Simulation summary

PBE gives Ti2Mo2C3Si (P63/mmc) (-1.6% biaxial strain in the (0001) plane) a volume of 11.4 Å^3/atom. PBEsol predicts that a sheet of S$_4$SnZr (remark: doubtful: the gap is so narrow that the bands may be inverted) has a harmonic average of the effective mass of holes over crystal directions of 0.331 m_e. GFN1-xTB (tight binding) gives rutile (O$_2$Ti) (-3% biaxial strain in the (001) plane) a volume of 8.9 Å^3/atom. Measurements on unstrained O2Ti (P42/mnm) find a volume of 10.41 Å³/atom (diffraction). HSE03 predicts that BiSbTe3 (P21/m) (-0.5% biaxial strain in the (001) plane) has a calculated smallest valence-to-conduction band gap at the same k-point of 0.393 eV. vdW-DF2 gives Ir$_3$O$_8$Ru (R$\bar{3}$, #148) (remark: doubtful: the average over energy may be far from the value at the Fermi level itself, and can even change the other way) a density of electronic states g(E) within roughly 0.4 eV on either side of the Fermi level of 0.659 states/eV per atom. r2SCAN gives ordered PbZr$_{0.5}$Ti$_{0.5}$O$_3$ (R3m, #160) (-0.5% biaxial strain in the (0001) plane) a harmonic average of the effective mass of holes over crystal directions of 0.659 m_e, an elastic strain energy of 0.636 meV per atom and an average in-plane normal stress (+ tensile, − compressive) of -1.518 GPa. rigid-ion Morse (force field) predicts that O$_4$SiTi (C2, #5) has a lowest ω$_{opt}$(Γ) (< 0 if imaginary) of 13.69 cm-1. CHGNet 0.3.0 (machine-learned potential) predicts that Cr$_2$CuSe$_4$ (Fd$\bar{3}$m, #227) has a volume of 20.2 Å^3/atom. Measurements on it find a volume of 19.72 Å³/atom (293 K, diffraction). PBE gives InGa2N3 (Imm2) a mass density of 6.259 g/cm3, an average nearest-neighbor distance of 2.001 Å, a unit cell dimension a of 3.321 Å, a unit-cell parameter b of 10.01 Å, a length of lattice vector c of 4.730 Å and an average distance from the Ga site to its 3 nearest neighbors of 1.979 Å. r2SCAN gives Mn2AlB2 MAB phase (Cmmm) a density of electronic states g(E) within roughly 0.2 eV on either side of the Fermi level of 0.325 states/eV per atom, a spin polarization P close to the Fermi level of 54.66 % and a maximum local spin moment of 0.519 μB. In experiments on it, the ordered moment is 0.71 μB (for Mn, 1.6 K, neutron powder diffraction). PBEsol+D3 predicts that orthorhombic Se$_2$Si (+1.5% biaxial strain in the (001) plane) (remark: doubtful: it relaxed to a cell whose proportions differ from the given one's by over 8%) has a harmonic average of the effective mass of holes over crystal directions of 1.105 m_e, an elastic strain energy of 1.428 meV per atom and an average in-plane normal stress (+ tensile, − compressive) of 0.566 GPa. GW (G0W0 from PBE) predicts that Y2InGaO6 (P-3m1) has a calculated bandgap energy of 2.23 eV.